Calculated properties

When a Pt dopant on a Ni site (Pt_Ni) (site 3 of 5) in Ni12AlSi3 (P4/mmm, tetragonal) (doped with 8.33% platinum) is calculated with r2SCAN+rVV10, the density of states within about 0.4 eV of the Fermi level is 0.703 states/eV per atom.
We ran r²SCAN on a Pd dopant on a Pt site (Pd_Pt) (site 1 of 3) in Pt5Ni3Cu8 (C2/m, monoclinic) (1 in every 15 substituted) and found that its density of states within about 0.4 eV of the Fermi level is 0.715 states/eV per atom.
We ran PET-OMat-S (machine-learned potential) on Fe2Ge8As3P5 (P1) and found that its elastic Debye temperature is 417.5 K.
When LaIrSb (P-62m) is calculated with MACE-MPA-0 (machine-learned potential), the bulk modulus is 100 GPa.
When the (100) surface of Ti4NbGe3 (I4/mcm) (10.0 Å film) is calculated with PBEsol, the surface energy is 2.29 J/m2.
When an Al dopant on a Si site (Al_Si) in LaScRhSi2 (I-4m2, tetragonal) (1 in every 10 substituted) is calculated with r²SCAN, the density of states within about 0.4 eV of the Fermi level is 0.415 states/eV per atom.
We ran HSEsol on the (100) surface of TiTa2Ge2 (P4/mbm) (10.1 Å film) and found that its computed band gap is 0.00 eV.
We ran HSE06 on a neutral Mg vacancy (V_Mg) (site 2 of 4) in Mg7ZnO8 (Pmmm, orthorhombic) (cell size N_atoms = 32) and found that its computed widest gap near the Fermi level is 4.888 eV, its computed gap between filled and empty levels is 0.000 eV, its net spin moment of the cell is 2 μB and its largest spin moment on one atom is 0.319 μB.
When a Pb dopant on an In site (Pb_In) in Ti3InN (C2/m, monoclinic) (1 in every 6 substituted) is calculated with PBEsol, the substitution energy is 0.33 eV.
When undoped BiO2 (C2/c) is measured, the band gap is 2.0 eV (powder). When a Cr dopant on a Bi site (Cr_Bi) (6-fold site) in BiO2 (P-1, triclinic) (1 in every 12 substituted) is calculated with HSE06, the computed widest gap near the Fermi level is 2.067 eV, the computed gap between filled and empty levels is 2.067 eV, the net spin moment of the cell is 1 μB and the largest spin moment on one atom is 1.141 μB.
We ran r2SCAN+D3(BJ) on the (110) facet of tetragonal GeP (7.5 Å thin film) and found that its surface energy is 0.82 J/m2.
When CoPd3Zr2Si4 (C222, orthorhombic) is calculated with TPSS (remark: doubtful: it includes the strain energy of another functional's geometry), the formation energy is -0.80 eV/atom.
When the (010) surface of TiNiCu2 (P21/m) (7.5 Å film) is calculated with r²SCAN, the computed band gap is 0.00 eV.
When a neutral Ge vacancy (V_Ge) (site 4 of 5) in SnGe5 (P63mc, hexagonal) (Ge-rich environment, 48 atoms per supercell) is calculated with r²SCAN (remark: doubtful), the formation energy is 1.49 eV.
We ran vdW-DF-cx on a La dopant on a Sr site (La_Sr) in SrAgCu2Sb2 (P-3m1, trigonal) (1 in every 4 substituted) (remark: doubtful: it includes the strain energy of another functional's geometry) and found that its substitution energy is -0.62 eV.
When Mo3Cu (Pm-3n, cubic) is calculated with PBEsol, the density of states within about 0.4 eV of the Fermi level is 0.838 states/eV per atom, the shear modulus (Hill average) is 109.2 GPa, the Young's modulus (Hill average) is 287.4 GPa, the elastic constant C11 is 483.9 GPa, the elastic constant C12 is 147.1 GPa and the elastic constant C44 is 81.18 GPa.
We ran optB88-vdW on a slab model of the (010) surface of KCNS (approx. thickness 13 Å, O instead of the outermost S) and found that its ionization potential is 5.86 eV.
When the (001) facet of Pt5Ni7 (C2/m, monoclinic) (11.0 Å thin film) is calculated with PBEsol, the mean distance to the nearest neighbour is 2.511 Å, the distance between the film's outermost nuclei is 9.329 Å and the shortest distance between two atoms is 2.458 Å.
We ran r2SCAN+D3(BJ)-ATM on an Al dopant on a Zn site (Al_Zn) in chalcopyrite ZnSiN2 (1 in every 8 substituted) (remark: doubtful: it includes the strain energy of another functional's geometry) and found that its substitution energy is 0.51 eV.
We ran LDA on the (010) facet of Hf3Ti2In (Cmmm, orthorhombic) (6.6 Å thin film) and found that its density of states within about 0.2 eV of the Fermi level is 2.023 states/eV per atom.
When a Rh dopant on a Pb site (Rh_Pb) (6-fold site) in Pb3O4 (P42/mbc, tetragonal) (1 in every 12 substituted) is calculated with PBEsol, the net spin moment of the cell is 1 μB and the largest spin moment on one atom is 0.460 μB.
We ran r²SCAN on Cd4LaZn (Pmma, orthorhombic) and found that its lattice constant a is 7.973 Å, its lattice constant b is 4.501 Å, its lattice constant c is 7.745 Å, its density is 7.814 g/cm³, its mean distance to the nearest neighbour is 2.837 Å and its mean distance from Zn to its 9 nearest neighbours is 2.879 Å.
We ran r²SCAN on the (110) surface of Zr3Ti2Ag (P4/mmm) (8.7 Å film) and found that its mean distance to the nearest neighbour is 2.882 Å, its distance between the film's outermost nuclei is 6.592 Å and its shortest distance between two atoms is 2.817 Å.
We ran HSE06 on neutral H in an interstitial position (H_i) in CsVS2O8 (P-3, trigonal) (cell size N_atoms = 36) and found that its computed gap between filled and empty levels is 0.172 eV, its net spin moment of the cell is 7 μB and its largest spin moment on one atom is 2.056 μB.
We ran PBEsol on TaNbN (Cm, monoclinic) and found that its formation energy is -1.09 eV/atom.
We ran PBEsol on a neutral Sn-on-Se antisite (Sn_Se) (site 1 of 3) in Pb4Sn2Se3Te3 (P1, triclinic) (cell size N_atoms = 24) and found that its mean outward shift of the defect site's first shell of neighbours is -0.041 Å and its largest shift of a host atom is 0.344 Å.
When a neutral Pd-on-Ni antisite (Pd_Ni) in WPdNi2Ge2 (P4mm, tetragonal) (cell size N_atoms = 24) is calculated with r²SCAN, the density of states within about 0.4 eV of the Fermi level is 0.654 states/eV per atom.
When a slab model of the (10-11) surface of Mn3Sn2 (with a thickness of about 9 Å) is calculated with r²SCAN (remark: not the ground state), the computed band gap is 0.00 eV.
We ran mBEEF on LiCaBi (Pnma) (remark: doubtful: it includes the strain energy of another functional's geometry) and found that its formation energy is -0.87 eV/atom.
We ran PBEsol on the (100) surface of TlInSe (C2/m) (5.4 Å film) and found that its ionization potential is 4.17 eV.
We ran r²SCAN on a neutral Mg vacancy (V_Mg) in MgZr2Pt2 (P4/mbm, tetragonal) (cell size N_atoms = 30) and found that its mean outward shift of the defect site's first shell of neighbours is 0.045 Å and its largest shift of a host atom is 0.093 Å.
When a Sn dopant on a Ge site (Sn_Ge) in Ge2As2Te5 (P-3m1, trigonal) (doped with 25% tin) is calculated with GLLB-SC, the computed widest gap near the Fermi level is 0.379 eV and the computed gap between filled and empty levels is 0.379 eV.